Relaxed structures from a DFT study of interstitial Ru in ZnS (F-43m)

They can include metastable forms and reference structures, such as a clean host or a free molecule. Learned potentials proposed many of the starting structures, and made any amorphous part.

A periodic cell (RuS64Zn64, charge -2), relaxed in r2SCAN:
129
Lattice="-10.7802 0 10.7802 0 10.7802 10.7802 -10.7802 10.7802 0" pbc="T T T"
Zn -0.005 0.007 0.001
Zn -8.108 8.083 0.027
Zn -2.686 0.001 2.683
Zn -5.385 2.726 2.664
Zn -8.087 10.796 2.708
S -4.037 4.044 4.037
S -6.741 6.732 4.039
S -9.444 9.423 4.038
S -12.124 12.127 4.037
Zn -5.311 0.102 5.307
Zn -2.669 2.722 5.385
Zn -5.388 5.39 5.386
Zn -8.092 8.083 5.387
Zn -10.801 10.754 5.389
Zn -8.086 13.42 5.38
S -6.738 4.042 6.737
S -9.439 6.731 6.737
S -4.039 6.731 6.74
S -12.14 9.419 6.733
S -6.741 9.421 6.74
S -9.461 12.08 6.735
S -14.78 12.174 6.731
S -12.114 14.814 6.744
Zn -16.138 8.183 7.99
Zn -8.088 0.019 8.082
Zn -8.09 5.388 8.088
Zn -10.8 8.077 8.089
Zn -5.387 8.083 8.09
Zn -0.023 8.083 8.103
Zn -13.48 10.78 8.08
Zn -8.096 10.768 8.095
Zn -10.824 13.405 8.078
Zn -5.385 13.423 8.083
Zn -16.17 13.47 8.089
Zn -13.467 16.167 8.089
Zn -8.241 15.937 8.236
S -9.439 4.042 9.436
S -12.141 6.729 9.439
S -6.739 6.731 9.437
S -9.444 9.415 9.443
S -4.039 9.425 9.44
S -14.814 9.479 9.431
S -17.521 12.146 9.45
S -14.822 14.819 9.437
S -12.155 12.098 9.454
S -6.737 12.082 9.458
S -12.137 17.506 9.455
S -9.554 14.653 9.551
Zn -13.471 2.696 10.774
Zn -10.786 5.397 10.783
Zn -13.513 8.089 10.768
Zn -8.09 8.077 10.798
Zn -16.183 10.776 10.791
Zn -10.801 10.759 10.8
Zn -5.389 10.757 10.796
Zn -8.079 13.408 10.822
Zn -18.858 13.488 10.794
Zn -13.492 13.463 10.807
Zn -10.814 16.149 10.812
Zn -16.173 16.163 10.8
Zn -13.481 18.849 10.792
S -12.13 4.037 12.128
S -14.818 6.719 12.138
S -9.441 6.73 12.138
S -12.143 9.408 12.14
S -6.733 9.421 12.136
S -20.218 12.129 12.127
S -14.84 12.121 12.144
S -4.038 12.128 12.122
S -17.514 14.813 12.137
S -6.745 14.818 12.112
S -14.809 17.501 12.128
S -9.46 17.505 12.139
S -12.125 20.21 12.123
S -17.537 9.467 12.165
S -9.456 12.1 12.154
S -12.164 14.814 12.162
Zn -10.777 2.695 13.468
Zn -13.475 5.405 13.471
Zn -16.176 8.089 13.451
Zn -10.771 8.088 13.51
Zn -13.481 10.781 13.479
Zn -8.079 10.783 13.476
Zn -16.116 13.524 13.537
Zn -10.809 13.464 13.491
Zn -18.838 16.186 13.495
Zn -8.091 16.168 13.466
Zn -16.155 18.839 13.477
Zn -10.798 18.848 13.483
Zn -13.561 16.095 13.556
S -12.141 6.717 14.815
S -14.826 9.413 14.826
S -9.435 9.483 14.805
S -17.511 12.11 14.814
S -12.146 12.122 14.838
S -6.731 12.178 14.777
S -20.193 14.787 14.805
S -9.438 14.82 14.822
S -17.501 17.528 14.78
S -12.135 17.5 14.809
S -14.799 20.219 14.799
S -14.913 14.876 14.907
Zn -7.993 8.183 16.124
Zn -13.543 13.525 16.11
Zn -21.535 16.121 16.141
Zn -13.45 8.088 16.175
Zn -16.169 10.78 16.166
Zn -10.794 10.777 16.18
Zn -8.09 13.471 16.168
Zn -10.804 16.164 16.17
Zn -13.484 18.838 16.158
Zn -17.1 16.887 17.086
S -20.479 17.747 17.275
S -17.458 20.467 17.448
S -12.167 9.469 17.537
S -14.818 12.113 17.507
S -9.453 12.148 17.518
S -12.144 14.816 17.511
S -14.792 17.528 17.5
S -17.596 14.637 17.591
Ru -18.585 18.201 18.571
Zn -13.501 16.189 18.835
Zn -13.493 10.8 18.862
Zn -10.8 13.492 18.853
S -12.13 12.131 20.215
S -14.809 14.79 20.192
S -20.222 20.235 20.222
S -17.298 17.736 20.469
Zn -16.144 16.127 21.532

A periodic cell (RuS64Zn64, charge -1, atomic moments summing to 0.9 μB), relaxed in r2SCAN:
129
Lattice="-10.7802 0 10.7802 0 10.7802 10.7802 -10.7802 10.7802 0" pbc="T T T"
Zn -0.004 0.007 0.003
Zn -8.097 8.1 0.049
Zn -2.692 -0.001 2.691
Zn -5.386 2.705 2.683
Zn -8.087 10.795 2.708
S -4.042 4.043 4.044
S -6.737 6.735 4.039
S -9.435 9.421 4.041
S -12.124 12.124 4.039
Zn -5.35 0.064 5.349
Zn -0.017 5.338 5.32
Zn -8.091 2.701 5.388
Zn -2.684 2.703 5.386
Zn -5.39 5.394 5.39
Zn -8.088 8.081 5.392
Zn -10.791 10.756 5.386
Zn -5.391 10.781 5.391
Zn -8.092 13.415 5.37
S -6.736 4.042 6.737
S -9.437 6.732 6.738
S -4.037 6.734 6.738
S -12.132 9.422 6.737
S -6.739 9.423 6.74
S -9.452 12.087 6.736
S -14.803 12.153 6.739
S -12.118 14.817 6.737
Zn -16.035 8.15 8.042
Zn -8.095 0.056 8.094
Zn -8.086 5.392 8.087
Zn -10.788 8.079 8.088
Zn -5.391 8.081 8.087
Zn -0.048 8.1 8.096
Zn -13.467 10.787 8.079
Zn -8.09 10.767 8.09
Zn -2.709 10.796 8.086
Zn -10.821 13.41 8.071
Zn -5.372 13.417 8.091
Zn -16.168 13.481 8.091
Zn -13.472 16.167 8.085
Zn -8.216 15.874 8.203
S -9.434 4.044 9.434
S -12.134 6.732 9.437
S -6.737 6.732 9.437
S -9.437 9.42 9.439
S -4.041 9.421 9.434
S -14.816 14.821 9.436
S -12.134 17.507 9.444
S -14.791 9.486 9.457
S -17.512 12.148 9.452
S -12.147 12.109 9.452
S -6.736 12.088 9.452
S -9.547 14.672 9.546
Zn -13.468 2.693 10.778
Zn -16.1 5.34 10.797
Zn -10.78 5.396 10.78
Zn -13.477 8.089 10.78
Zn -8.087 8.079 10.788
Zn -16.174 10.795 10.803
Zn -10.786 10.77 10.787
Zn -5.386 10.757 10.791
Zn -8.072 13.412 10.82
Zn -18.858 13.492 10.794
Zn -13.488 13.47 10.805
Zn -16.169 16.167 10.793
Zn -10.821 16.16 10.82
Zn -13.479 18.854 10.789
S -12.126 4.04 12.127
S -14.807 6.736 12.143
S -9.436 6.732 12.135
S -12.133 9.43 12.135
S -6.736 9.422 12.133
S -20.215 12.129 12.126
S -14.832 12.13 12.148
S -9.451 12.109 12.148
S -4.039 12.125 12.124
S -17.506 14.814 12.133
S -6.736 14.818 12.118
S -14.808 17.503 12.126
S -9.444 17.507 12.135
S -12.126 20.211 12.127
S -17.52 9.463 12.164
S -12.16 14.817 12.161
Zn -10.778 2.692 13.467
Zn -13.475 5.392 13.475
Zn -16.171 8.091 13.47
Zn -10.78 8.089 13.479
Zn -13.48 10.787 13.48
Zn -8.079 10.787 13.467
Zn -16.116 13.528 13.541
Zn -10.804 13.47 13.488
Zn -18.845 16.167 13.475
Zn -8.085 16.168 13.472
Zn -16.146 18.85 13.466
Zn -10.79 18.854 13.479
Zn -13.555 16.106 13.554
S -12.143 6.735 14.808
S -14.825 9.426 14.825
S -9.456 9.486 14.792
S -17.508 12.111 14.814
S -12.147 12.13 14.833
S -6.738 12.155 14.802
S -20.195 14.793 14.809
S -9.434 14.821 14.817
S -17.5 17.516 14.773
S -12.126 17.502 14.809
S -14.815 20.217 14.815
S -14.917 14.89 14.917
Zn -8.04 8.147 16.034
Zn -13.542 13.528 16.115
Zn -13.466 18.85 16.146
Zn -13.471 8.091 16.171
Zn -10.803 10.795 16.174
Zn -10.793 16.167 16.169
Zn -17.024 16.858 17.023
S -20.44 17.691 17.31
S -12.163 9.463 17.521
S -14.814 12.112 17.508
S -9.452 12.149 17.513
S -12.134 14.815 17.507
S -14.774 17.519 17.502
S -17.501 20.365 17.5
S -17.579 14.645 17.576
Ru -18.549 18.164 18.55
Zn -13.476 16.168 18.845
Zn -10.796 13.493 18.858
S -12.126 12.13 20.215
S -14.809 14.794 20.196
S -20.217 20.227 20.218
S -17.313 17.69 20.439

A periodic cell (RuS64Zn64, charge +1, atomic moments summing to 0.9 μB), relaxed in r2SCAN:
129
Lattice="-10.7802 0 10.7802 0 10.7802 10.7802 -10.7802 10.7802 0" pbc="T T T"
Zn -0.005 0.011 0.008
Zn -2.687 2.692 0.008
Zn -5.354 5.361 0.102
Zn -8.118 8.125 0.105
Zn -2.69 0.01 2.684
Zn -5.377 2.674 2.738
Zn -0.007 2.692 2.685
Zn -8.089 5.39 2.733
Zn -2.662 5.386 2.737
Zn -10.808 8.101 2.737
Zn -5.382 8.095 2.733
Zn -8.093 10.816 2.736
S -12.128 12.129 4.042
S -4.033 4.04 4.059
S -6.735 6.739 4.061
S -9.436 9.441 4.058
Zn -8.088 2.693 5.397
Zn -10.786 5.39 5.396
Zn -5.386 5.391 5.4
Zn -8.086 8.091 5.397
Zn -10.783 10.788 5.394
Zn -13.47 13.475 5.396
S -6.737 4.037 6.737
S -9.439 6.739 6.734
S -4.035 6.739 6.739
S -12.15 9.427 6.729
S -6.737 9.441 6.736
S -14.831 12.107 6.729
S -9.424 12.152 6.73
S -12.104 14.833 6.731
Zn -5.386 2.694 8.076
Zn -8.089 5.391 8.073
Zn -2.688 5.391 8.077
Zn -10.787 8.091 8.072
Zn -5.389 8.091 8.075
Zn -13.463 10.798 8.076
Zn -8.088 10.791 8.075
Zn -10.792 13.467 8.077
Zn -16.106 8.166 8.338
Zn -8.164 16.116 8.343
S -9.44 4.04 9.414
S -12.16 6.742 9.401
S -6.739 6.738 9.412
S -9.447 9.447 9.413
S -4.038 9.441 9.415
S -17.515 12.102 9.403
S -12.127 12.129 9.43
S -6.739 12.164 9.401
S -14.809 14.812 9.416
S -12.096 17.518 9.405
S -14.761 9.494 9.528
S -9.491 14.764 9.527
Zn -8.097 2.674 10.736
Zn -10.812 5.385 10.735
Zn -5.385 5.389 10.739
Zn -8.091 8.095 10.738
Zn -2.667 8.102 10.736
Zn -5.381 10.817 10.736
Zn -13.449 8.059 10.826
Zn -16.2 10.812 10.825
Zn -10.78 10.784 10.774
Zn -13.474 13.478 10.775
Zn -8.051 13.456 10.827
Zn -10.805 16.206 10.827
S -12.127 4.049 12.127
S -9.456 6.74 12.066
S -12.127 9.443 12.127
S -6.74 9.459 12.066
S -20.209 12.131 12.127
S -14.815 12.129 12.127
S -9.438 12.13 12.126
S -4.046 12.131 12.127
S -17.519 14.803 12.068
S -12.127 14.817 12.127
S -14.8 17.519 12.067
S -12.127 20.212 12.127
S -14.798 6.741 12.186
S -17.514 9.459 12.186
S -6.736 14.803 12.186
S -9.455 17.519 12.186
Zn -8.121 5.361 13.37
Zn -10.804 8.059 13.426
Zn -5.356 8.126 13.367
Zn -8.054 10.812 13.428
Zn -16.202 13.456 13.425
Zn -13.451 16.205 13.426
Zn -13.474 10.785 13.479
Zn -10.78 13.478 13.478
S -9.492 9.495 14.727
S -14.763 14.764 14.727
S -17.518 17.523 14.654
S -14.807 9.447 14.84
S -12.126 12.129 14.824
S -20.205 14.834 14.787
S -9.444 14.812 14.837
S -12.158 17.516 14.848
S -14.831 20.205 14.787
S -12.093 6.744 14.852
S -6.739 12.101 14.85
S -17.514 12.163 14.851
Zn -8.147 8.167 15.915
Zn -16.096 16.113 15.909
Zn -13.468 8.091 16.181
Zn -16.167 10.79 16.177
Zn -10.792 10.799 16.178
Zn -18.873 13.535 16.171
Zn -13.462 13.466 16.177
Zn -21.506 16.167 16.172
Zn -13.526 18.877 16.168
Zn -16.16 21.514 16.167
S -12.104 9.427 17.525
S -9.422 12.107 17.526
S -14.831 12.153 17.524
S -12.151 14.833 17.524
S -17.519 14.949 17.516
S -20.094 17.521 17.519
Ru -17.518 17.524 17.516
S -14.941 17.522 17.513
S -17.516 20.101 17.518
Zn -13.473 10.788 18.859
Zn -16.163 13.538 18.86
Zn -10.784 13.476 18.856
Zn -13.53 16.167 18.862
Zn -21.509 18.879 18.865
Zn -18.873 21.513 18.868
S -12.126 12.129 20.21
S -14.829 14.833 20.247
S -20.204 20.206 20.248
S -17.516 17.522 20.38

A periodic cell (RuS27Zn27, atomic moments summing to 1.8 μB), relaxed in r2SCAN with forces of up to 0.16 eV/Å left:
55
Lattice="-8.0852 0 8.0852 0 8.0852 8.0852 -8.0852 8.0852 0" pbc="T T T"
Zn -2.695 2.699 0.009
Zn -8.089 8.093 0.014
Zn -2.689 0.017 2.701
Zn -0.001 2.701 2.704
Zn -8.089 5.39 2.698
Zn -2.735 5.312 2.758
Zn -5.48 8.053 2.756
S -4.091 3.997 4.102
S -6.797 6.696 4.1
S -9.426 9.435 4.059
Zn -5.383 0.02 5.386
Zn -10.767 5.425 5.395
Zn -5.428 5.374 5.431
Zn -8.089 8.104 5.42
Zn -10.775 10.78 5.407
Zn -2.741 8.05 5.49
S -12.148 9.447 6.741
S -6.665 9.448 6.686
S -9.43 12.187 6.689
S -6.769 4.018 6.779
S -9.426 6.733 6.755
S -4.088 6.69 6.801
Zn -7.872 11 7.886
Zn -10.758 8.135 8.018
Zn -13.451 5.429 8.054
Zn -8.101 5.395 8.121
Zn -5.397 8.099 8.099
Zn -13.485 10.777 8.117
Zn -10.775 13.478 8.101
S -9.186 9.688 9.187
S -6.732 6.737 9.441
S -4.045 9.435 9.442
S -12.149 12.149 9.439
S -6.67 12.19 9.441
S -9.431 14.82 9.445
S -9.451 4.036 9.461
S -12.186 6.679 9.532
S -14.832 9.416 9.461
Ru -10.496 8.428 10.497
Zn -8.018 8.143 10.742
Zn -10.708 10.911 10.721
Zn -5.384 5.423 10.785
Zn -5.397 10.779 10.785
S -6.733 9.439 12.147
S -14.817 12.147 12.116
S -12.12 14.836 12.134
S -9.51 6.683 12.203
S -12.192 9.338 12.209
S -9.425 12.146 12.161
Zn -13.441 10.846 13.45
Zn -8.044 5.427 13.471
Zn -8.1 10.771 13.488
S -9.445 9.417 14.841
S -12.1 12.147 14.826
S -14.81 14.851 14.825

A periodic cell (RuS27Zn27, atomic moments summing to 1.8 μB), relaxed in r2SCAN with forces of up to 0.24 eV/Å left:
55
Lattice="-8.0852 0 8.0852 0 8.0852 8.0852 -8.0852 8.0852 0" pbc="T T T"
Zn -5.444 5.437 0.024
Zn -0.097 0.108 0.08
Zn -2.645 2.678 0.056
Zn -2.631 0.108 2.615
Zn -0.073 2.675 2.628
Zn -5.396 2.702 2.7
Zn -8.088 5.389 2.698
Zn -2.701 5.4 2.709
Zn -5.394 8.074 2.691
S -4.043 4.037 4.048
S -6.74 6.726 4.043
S -9.421 9.44 4.058
Zn -10.768 5.43 5.344
Zn -5.391 0.011 5.397
Zn -8.084 2.7 5.387
Zn -2.693 2.704 5.398
Zn -5.393 5.389 5.392
Zn -8.092 8.072 5.392
Zn -2.689 8.064 5.389
Zn -5.396 10.661 5.384
S -6.738 4.034 6.742
S -9.44 6.726 6.74
S -4.04 6.723 6.742
S -12.119 9.432 6.745
S -9.42 12.126 6.742
S -6.755 9.392 6.76
Zn -8.076 5.401 8.079
Zn -10.783 8.085 8.086
Zn -5.395 8.063 8.093
Zn -13.47 10.785 8.087
Zn -8.088 10.78 8.089
Zn -10.781 13.468 8.086
S -9.44 4.069 9.427
S -12.127 6.727 9.434
S -14.816 9.442 9.448
S -9.429 9.418 9.437
S -4.064 9.445 9.413
S -12.122 12.121 9.443
S -6.745 12.122 9.436
S -9.44 14.812 9.44
S -6.735 6.719 9.452
Zn -8.082 8.084 10.786
Zn -10.778 10.778 10.778
Zn -13.448 13.491 10.793
S -12.036 14.952 12.036
S -9.416 6.719 12.136
S -12.107 9.39 12.113
S -6.739 9.43 12.128
S -14.869 11.985 12.067
S -9.435 12.121 12.124
Ru -13.469 13.404 13.506
Zn -16.154 13.5 13.507
S -9.456 9.447 14.808
S -12.081 12.027 14.875
S -14.921 14.966 14.93

A periodic cell (RuS27Zn27, charge -2), relaxed in r2SCAN with forces of up to 0.17 eV/Å left:
55
Lattice="-8.0852 0 8.0852 0 8.0852 8.0852 -8.0852 8.0852 0" pbc="T T T"
Zn -5.416 5.362 0.114
Zn -2.702 5.371 2.744
Zn -8.043 5.373 2.755
Zn -5.407 8.117 2.787
Zn -8.132 10.728 2.769
S -4.057 4.004 4.091
S -6.747 6.752 4.105
S -9.458 9.363 4.104
Zn -5.417 5.379 5.43
Zn -2.75 8.085 5.411
Zn -10.793 10.734 5.438
Zn -8.113 13.43 5.436
Zn -13.547 8.026 5.527
Zn -8.014 8.163 5.516
Zn -10.716 5.565 5.588
S -6.802 4.006 6.734
S -6.664 9.513 6.735
S -4.073 6.728 6.767
S -12.143 9.362 6.785
S -9.453 12.078 6.784
S -9.388 6.84 6.882
Zn -5.493 2.614 8.03
Zn -8.124 5.355 8.111
Zn -5.457 8.137 8.083
Zn -8.03 10.726 8.084
Zn -2.747 10.765 8.141
Zn -10.821 13.453 8.107
Zn -8.143 16.147 8.149
Zn -10.793 8.11 8.213
S -12.239 12.06 9.237
S -6.805 6.725 9.394
S -9.445 4.004 9.487
S -12.155 6.739 9.526
S -14.868 9.395 9.475
S -9.418 9.445 9.484
S -4.034 9.396 9.46
S -6.726 12.075 9.502
S -9.444 14.773 9.471
Zn -5.539 5.278 10.688
Zn -8.087 8.063 10.814
Zn -5.394 10.699 10.83
Zn -10.809 10.786 10.764
Zn -10.806 16.08 10.876
Ru -11.161 13.22 11.388
S -12.53 15.069 11.918
S -9.248 12.063 12.141
S -9.447 6.716 12.182
S -12.123 9.422 12.152
S -6.771 9.39 12.201
S -14.921 12.084 12.166
Zn -12.623 11.731 12.757
Zn -8.14 10.695 13.524
S -9.482 9.388 14.886
S -14.883 14.759 14.933
S -12.091 12.207 15

A periodic cell (RuS27Zn27, charge -1, atomic moments summing to 1 μB), relaxed in r2SCAN with forces of up to 0.20 eV/Å left:
55
Lattice="-8.0852 0 8.0852 0 8.0852 8.0852 -8.0852 8.0852 0" pbc="T T T"
Zn -2.68 2.691 0.042
Ru -2.677 2.241 2.634
Zn -5.303 2.706 2.68
Zn -0.074 2.68 2.667
S -6.734 6.724 4.001
S -4.058 4.195 4.056
S -9.285 9.37 4.2
Zn -2.697 2.698 5.293
Zn -5.42 5.438 5.395
Zn -8.022 8.005 5.429
S -6.729 4.039 6.716
S -9.447 6.722 6.721
S -4.016 6.713 6.714
S -12.129 9.447 6.689
S -6.724 9.402 6.714
S -9.418 12.104 6.699
Zn -8.056 5.424 8.029
Zn -5.448 7.979 8.007
Zn -10.78 8.12 8.04
Zn -8.054 10.777 8.047
Zn -10.767 13.426 8.036
Zn -5.385 2.681 8.056
S -4.237 9.397 9.227
S -9.411 4.196 9.397
S -6.739 6.704 9.436
S -12.141 6.783 9.393
S -9.414 9.429 9.41
S -14.838 9.452 9.404
S -12.125 12.103 9.41
S -6.714 12.111 9.415
S -9.399 14.733 9.374
Zn -8.059 13.441 10.748
Zn -10.765 15.999 10.727
Zn -10.777 5.484 10.764
Zn -13.496 8.114 10.751
Zn -8.046 8.114 10.772
Zn -10.771 10.773 10.762
Zn -13.489 13.431 10.776
S -9.404 6.783 12.132
S -12.125 9.425 12.112
S -6.699 9.453 12.113
S -14.837 12.093 12.104
S -9.416 12.107 12.112
S -12.135 14.751 12.115
Zn -8.077 5.383 13.45
Zn -5.37 8.079 13.436
Zn -10.767 8.112 13.483
Zn -13.478 10.783 13.47
Zn -8.068 10.764 13.457
Zn -10.78 13.448 13.468
S -9.414 9.448 14.824
S -12.112 12.113 14.814
S -14.81 14.815 14.8
Zn -8.087 8.084 16.161
Zn -13.462 13.467 16.153

A periodic cell (RuS27Zn27, charge -1, atomic moments summing to 0.9 μB), relaxed in r2SCAN with forces of up to 0.21 eV/Å left:
55
Lattice="-8.0852 0 8.0852 0 8.0852 8.0852 -8.0852 8.0852 0" pbc="T T T"
Zn -2.753 0.058 2.701
Zn -5.348 2.685 2.709
Zn -5.429 8.073 2.688
S -4.053 4.056 4.02
S -6.776 6.691 4.014
S -9.435 9.422 4.017
Zn -5.322 0.109 5.285
Zn -2.757 2.661 5.3
Zn -5.402 5.401 5.376
Zn -8.087 8.074 5.357
Zn -2.707 8.068 5.399
Zn -5.437 10.779 5.395
S -9.471 12.028 6.523
S -6.752 4.037 6.727
S -9.449 6.727 6.713
S -6.772 9.398 6.742
S -12.117 9.453 6.732
S -4.034 6.69 6.751
Zn -5.402 2.699 8.08
Zn -8.102 5.396 8.074
Zn -10.827 8.048 8.067
Zn -5.391 8.072 8.054
Zn -8.196 10.666 8.133
Zn -10.769 13.422 8.129
Ru -8.266 13.142 8.188
S -9.446 4.039 9.42
S -12.171 6.73 9.414
S -6.744 6.729 9.422
S -14.826 9.441 9.422
S -4.061 9.436 9.397
S -12.157 12.108 9.45
S -6.599 12.056 9.442
S -9.503 9.337 9.467
S -9.459 14.994 9.466
Zn -8.161 13.431 10.735
Zn -8.086 2.709 10.777
Zn -10.798 5.413 10.757
Zn -5.414 5.381 10.78
Zn -8.101 8.057 10.791
Zn -10.81 10.76 10.785
S -9.447 6.726 12.13
S -12.167 9.402 12.146
S -6.758 9.461 12.079
S -14.836 12.142 12.13
S -9.471 12.11 12.129
S -12.127 14.82 12.093
Zn -8.104 10.785 13.462
Zn -16.151 13.532 13.543
Zn -10.809 13.471 13.464
S -14.722 14.995 14.698
S -9.448 9.441 14.806
S -12.163 12.139 14.797
Zn -8.07 8.07 16.129
Zn -10.807 10.804 16.139
Zn -13.574 13.524 16.114

A periodic cell (RuS27Zn27, charge -1, atomic moments summing to 0.9 μB), relaxed in r2SCAN with forces of up to 0.11 eV/Å left:
55
Lattice="-8.0852 0 8.0852 0 8.0852 8.0852 -8.0852 8.0852 0" pbc="T T T"
Zn -5.396 7.912 2.607
Zn -8.162 5.433 2.817
Ru -5.75 5.281 2.939
S -3.966 4.016 4.01
S -9.495 9.454 4.001
S -6.715 6.983 4.275
Zn -5.405 10.726 5.342
Zn -2.681 2.737 5.386
Zn -2.76 8.051 5.365
Zn -8.229 8.177 5.421
Zn -5.539 5.319 5.463
S -9.463 6.705 6.697
S -4.073 6.67 6.733
S -6.782 9.448 6.733
S -12.145 9.468 6.69
S -9.44 12.153 6.727
S -6.813 3.965 6.8
Zn -5.423 8.073 8.028
Zn -10.71 8.187 7.975
Zn -2.744 10.757 8.05
Zn -13.439 5.433 8.065
Zn -8.142 5.378 8.081
Zn -2.715 5.388 8.095
Zn -13.501 10.745 8.108
Zn -8.117 10.81 8.057
Zn -8.111 16.143 8.097
S -11.981 6.812 9.252
S -6.637 12.036 9.259
S -9.471 4.005 9.399
S -6.776 6.73 9.402
S -14.828 9.378 9.431
S -4.083 9.396 9.408
S -9.424 9.463 9.417
S -12.157 12.109 9.433
S -9.462 14.796 9.46
Zn -8.102 2.676 10.733
Zn -10.826 5.417 10.718
Zn -2.742 8.084 10.75
Zn -5.436 5.388 10.759
Zn -8.12 8.081 10.76
Zn -10.825 10.749 10.78
Zn -5.438 10.735 10.799
S -9.46 6.727 12.101
S -12.157 9.372 12.066
S -6.784 9.4 12.13
S -14.85 12.1 12.105
S -9.512 12.089 12.136
S -12.168 14.812 12.108
Zn -8.095 5.405 13.447
Zn -5.412 8.091 13.467
Zn -8.138 10.768 13.461
Zn -10.838 13.454 13.456
S -9.473 9.374 14.814
S -12.152 12.091 14.769
S -14.835 14.823 14.805

A periodic cell (RuS27Zn27, charge +3, net moment 1 μB), relaxed in HSE06:
55
Lattice="-8.0852 0 8.0852 0 8.0852 8.0852 -8.0852 8.0852 0" pbc="T T T"
Zn -5.441 8.081 2.65
Zn -5.388 2.696 2.699
Zn -0.024 2.651 2.655
Zn -2.718 5.37 2.699
S -4.053 4.028 4.034
S -6.736 6.716 4.031
S -9.452 9.419 4.04
Zn -8.107 8.058 5.315
Zn -2.721 2.697 5.367
Zn -5.387 5.37 5.37
Zn -0.028 5.415 5.421
Zn -10.617 5.555 5.543
Zn -5.63 10.619 5.602
S -6.737 4.024 6.718
S -4.045 6.718 6.715
S -12.134 9.421 6.721
S -9.448 12.102 6.726
S -9.355 6.788 6.821
S -6.84 9.294 6.826
Zn -5.434 2.652 8.065
Zn -8.096 5.295 8.077
Zn -2.664 5.417 8.06
Zn -10.862 8.059 8.066
Zn -5.33 8.058 8.087
Zn -0.011 8.077 8.077
Zn -2.675 10.739 8.082
Zn -8.097 10.814 8.077
Zn -5.446 13.505 8.093
S -6.837 6.789 9.334
S -9.351 9.295 9.332
S -9.455 4.023 9.435
S -12.145 6.716 9.438
S -14.842 9.42 9.417
S -4.055 9.422 9.431
S -6.743 12.103 9.428
S -9.439 14.811 9.42
S -12.124 12.092 9.567
Zn -5.571 5.553 10.608
Zn -10.562 10.624 10.55
Zn -2.667 8.092 10.731
Zn -8.078 13.503 10.729
Zn -8.086 8.058 10.839
S -9.456 6.717 12.125
S -6.74 9.42 12.115
S -12.142 9.609 12.117
S -14.697 12.09 12.133
Ru -12.138 12.073 12.123
S -9.574 12.096 12.107
S -12.137 14.656 12.121
Zn -10.755 8.088 13.499
Zn -5.442 8.092 13.506
Zn -8.086 10.737 13.497
S -12.155 12.096 14.672
S -9.434 9.418 14.822
S -14.84 14.811 14.818

A periodic cell (RuS27Zn27, charge +2), relaxed in HSE06:
55
Lattice="-8.0852 0 8.0852 0 8.0852 8.0852 -8.0852 8.0852 0" pbc="T T T"
Zn -2.714 5.372 2.694
Zn -5.418 8.088 2.67
Zn -8.083 10.751 2.673
S -4.054 4.025 4.034
S -6.742 6.712 4.026
S -9.447 9.419 4.033
Zn -8.098 8.066 5.323
Zn -2.715 2.691 5.372
Zn -5.394 5.373 5.373
Zn -2.69 8.087 5.396
Zn -8.09 13.485 5.407
Zn -10.635 5.539 5.538
Zn -5.571 10.607 5.55
S -6.739 4.015 6.72
S -4.045 6.712 6.723
S -12.14 9.42 6.725
S -9.448 12.109 6.724
S -9.361 6.786 6.813
S -6.824 9.324 6.809
Zn -8.096 5.302 8.077
Zn -10.851 8.066 8.074
Zn -5.34 8.066 8.079
Zn -0.013 8.079 8.075
Zn -13.501 10.751 8.089
Zn -8.096 10.815 8.077
Zn -2.693 10.753 8.063
Zn -10.766 13.485 8.082
Zn -5.427 13.484 8.07
S -6.829 6.786 9.343
S -9.365 9.324 9.347
S -9.451 4.015 9.435
S -12.147 6.712 9.431
S -14.837 9.413 9.421
S -4.049 9.42 9.429
S -6.743 12.11 9.43
S -9.44 14.815 9.42
S -12.124 12.107 9.542
Zn -5.554 5.541 10.617
Zn -10.623 10.606 10.601
Zn -8.104 13.485 10.746
Zn -8.094 8.066 10.831
Zn -2.686 8.07 10.751
Zn -5.394 10.775 10.779
S -9.449 6.712 12.127
S -6.744 9.42 12.123
S -12.139 9.536 12.119
S -14.715 12.108 12.133
Ru -12.139 12.11 12.119
S -9.563 12.108 12.107
S -12.136 14.686 12.122
Zn -5.422 8.07 13.487
Zn -8.111 10.752 13.479
S -12.151 12.108 14.696
S -9.442 9.414 14.817
S -14.837 14.814 14.818

A periodic cell (RuS27Zn27, charge +1, net moment 1 μB), relaxed in HSE06:
55
Lattice="-8.0852 0 8.0852 0 8.0852 8.0852 -8.0852 8.0852 0" pbc="T T T"
Zn -2.671 2.647 0.112
Zn -5.433 5.406 0.106
Zn -2.695 5.391 2.719
S -4.052 4.023 4.033
S -6.763 6.73 4.002
S -9.427 9.401 4.014
Zn -2.696 2.672 5.35
Zn -5.413 5.39 5.344
Zn -8.094 8.067 5.344
Zn -10.738 5.446 5.633
Zn -5.468 10.712 5.647
S -6.786 4.027 6.659
S -4.058 6.752 6.666
S -12.133 9.375 6.668
S -9.406 12.1 6.671
S -9.385 6.763 6.798
S -6.798 9.351 6.797
Zn -5.437 2.648 7.956
Zn -2.674 5.408 7.96
Zn -8.096 5.312 8.077
Zn -10.844 8.066 8.074
Zn -5.346 8.067 8.079
Zn -0.012 8.079 8.074
Zn -8.096 10.81 8.076
S -12.145 12.111 9.253
S -6.804 6.765 9.356
S -14.819 9.429 9.391
S -9.393 9.353 9.358
S -9.458 14.796 9.385
S -9.404 4.025 9.496
S -12.135 6.754 9.487
S -4.057 9.374 9.489
S -6.786 12.101 9.484
Zn -5.455 5.445 10.521
Zn -10.728 10.71 10.504
Zn -13.495 8.146 10.789
Zn -8.098 8.067 10.808
Zn -16.104 10.756 10.796
Zn -5.412 10.757 10.802
Zn -8.169 13.476 10.779
Zn -10.773 16.091 10.789
S -9.428 6.73 12.15
S -6.763 9.399 12.139
S -12.138 9.56 12.12
S -14.691 12.107 12.136
Ru -12.14 12.117 12.118
S -9.588 12.107 12.106
S -12.138 14.669 12.122
Zn -10.783 8.145 13.448
Zn -8.172 10.757 13.441
Zn -16.112 13.478 13.461
Zn -13.504 16.093 13.451
S -9.46 9.432 14.846
S -14.816 14.794 14.855
S -12.131 12.108 14.984
